Calculated properties

With r2SCAN, we obtain for the (131) surface of ScMgCo4B4 (Cmmm) (no spin) a specific surface energy of 2.17 J/m2.
With the study of adsorption in HSE06+D4 (starting from r2SCAN's structures), we obtain for the (103) surface of intermetallic TiNiCu (#107) a nitrogen adsorption energy E$_{ads}$ at the HSE06-D4 level of -2.77 eV.
With r2SCAN, we obtain for the (2-1-12) surface of Mg2Al7 (P-31m) a WF of 3.91 eV.
With r2SCAN+rVV10, we obtain for LaPO$_4$ (#180) a formation energy of -3.30 eV per atom. Experiment gives LaPO4 (P21/c) a formation enthalpy of -1994 kJ/mol (powder, 298 K, oxide melt solution calorimetry).